Formula; Symmetry; System; measured; Theory; Atomic volume [A^3/atom]
K₂AlInSb₂; Cm; -; -; HSE06; 34.8
Sr₃Ca₃Zn₂; Pmm2; -; -; PBEsol; 35.5
molybdenum monoboride; I4₁/amd; [001] axis strained uniaxially by -4.5%; unstrained MoB (I41/amd): volume 10.23 Å³/atom (diffraction); HSE06; 9.9
TiGaF₆; R3̄; -; -; OFR2; 12.1
MnGa₂Al₆; P6̄2m; ordered, space group P6̄2m, 0% unlike pairs; -; PBEsol; 15.4
1T-hafnium(IV) selenide; -; -; -; rev-vdW-DF2; 24.8
CoPtNi2Si4; Pm; +2% uniaxial strain along [100]; -; PBEsol; 12.5
YAgSe₂; C2/m; +3% (100) biaxial strain; -; PET-MAD-S 1.6 (machine-learned potential); 27.3